DFT results

Compound	Space group	Case	Method	Remark	Result	experiment
iron oxide FeO	#194	-	PBEsol	doubtful	maximum spin magnetic moment on a single atom 3.583 μ_B	FeO (Fm-3m): ordered moment 4.03 μB (for Fe, for the composition Fe₀.₉₉O, at 8 K, by neutron diffraction, on a powder)
GdAgOSe	P4/nmm	+3% biaxial strain in the (001) plane	PBEsol+SOC	-	magnetization M 1.74 μB per atom	-
C$_{12}$H$_{6}$Se$_{6}$	#15	pressurized to 8 GPa	r²SCAN+D3(BJ)	-	atomic volume 11.4 Å³/atom	C12H6Se6 (C2/c) at ambient pressure: volume 16.01 Å³/atom (295 K, diffraction)
hafnium sulfide HfS$_{2}$	#164	cell parameters taken from HfSe$_{2}$	rev-vdW-DF2	-	m$_{h}$* (harmonic average over directions) 0.926 m_e	-
barium tantalum sulfide BaTa$_{2}$S$_{6}$	#12	+2% (100) biaxial strain, out-of-plane dimension fixed	PBEsol	-	m$_{h}$* (harmonic average over directions) 0.520 m_e; strain energy 5.228 meV/atom; average in-plane stress (σ$_{xx}$ + σ$_{yy}$)/2 (tensile > 0) 1.775 GPa	-
BaIn$_{2}$B$_{2}$O$_{7}$	#63	-	r²SCAN-L	-	average electron effective mass 0.46 m_e	-
hafnium telluride HfTe$_{5}$	#63	-	r²SCAN+rVV10	-	Hill shear modulus 12.12 GPa; Hill Young's modulus E$_{H}$ 31.28 GPa; ν$_{H}$ 0.290	-
lanthanum gallium aluminum silicide La$_{2}$GaAl$_{4}$Si	#38	-	HSE06	-	atomic volume 21.4 Å³/atom	-
rhombohedral KNbO$_{3}$	-	ε$_{biax}$ = -1.5% in the (11$\bar{2}$0) plane	r2SCAN	-	atomic volume 12.8 Å³/atom	unstrained KNbO3 (P4mm): volume 12.98 Å³/atom (diffraction)
Hf$_{2}$CoRh intermetallic	#123	-	RPA@r²SCAN	-	formation energy -0.58 eV/atom	-
lithium gallium chloride LiGaCl$_{4}$	#82	pressurized to 1 GPa	GLLB-SC	-	computed smallest direct gap 7.849 eV	-
PtPd2Cu6	C2/m	-	HSE06	-	computed energy band gap 0.00 eV	-
Cu4P6N12O	I-43m	-	r2SCAN	-	magnetization M 0.17 μB per atom	-
SnMgSSe	-	atomically thin sheet	r2SCAN	-	computed energy band gap 1.94 eV	-
W$_{2}$Ru$_{5}$Ni intermetallic	#38	ε$_{biax}$ = +2% in the (001) plane	MS-B86bl	doubtful: the average over energy may be far from the value at the Fermi level itself, and can even change the other way	average DOS within approximately ±0.2 eV of the Fermi level 0.690 states/eV per atom	-
B$_{5}$PAs$_{3}$Sb	#160	ε$_{biax}$ = +1% in the (10$\bar{1}$0) plane	GFN1-xTB (tight binding)	-	strain energy 2.957 meV/atom; average in-plane stress (σ$_{xx}$ + σ$_{yy}$)/2 (tensile > 0) 3.447 GPa	-
Ni3Pt4Cu	P4/mmm	at 10 GPa	PBEsol	-	unit cell dimension a 2.667 Å; length of lattice vector c 14.03 Å; density 16.97 g/cc; average distance from each atom to its closest neighbor 2.569 Å; shortest Ni–X distance (X in the first shell) 2.560 Å; longest center-to-vertex distance in the Ni coordination polyhedron 2.667 Å	-
ruthenium cobalt silicide RuCoSi	#129	ε$_{biax}$ = +3% in the (001) plane	PBEsol	-	average DOS within approximately ±0.2 eV of the Fermi level 1.078 states/eV per atom; spin polarization around the Fermi energy 15.18 %; maximum spin magnetic moment on a single atom 0.556 μ_B; average in-plane stress (σ$_{xx}$ + σ$_{yy}$)/2 (tensile > 0) 9.452 GPa	-
Zr$_{2}$Nb$_{4}$Mo$_{2}$Si$_{3}$Ge	#5	-	N12	-	average DOS within approximately ±0.4 eV of the Fermi level 0.759 states/eV per atom	-
titanium vanadium molybdenum nitride TiVMoN$_{3}$	#156	-	PBEsol	-	atomic volume 9.2 Å³/atom	-
gallium aluminum arsenide GaAl$_{2}$As$_{3}$	#156	ε$_{biax}$ = +3.6% in the (0001) plane	TPSSh	-	computed smallest direct gap 1.249 eV	-
titanium gallium nitride Ti$_{5}$Ga$_{2}$N$_{3}$	#166	pressurized to 6 GPa	PET-OMat-S (machine-learned potential)	-	atomic volume 12.0 Å³/atom	-
V$_{5}$WRu$_{4}$ intermetallic	#123	-	PBEsol	-	bulk modulus K 273 GPa	-
Ti$_{3}$SbO$_{2}$	#164	pressurized to 3 GPa	HSE06	-	computed energy band gap 0.00 eV	-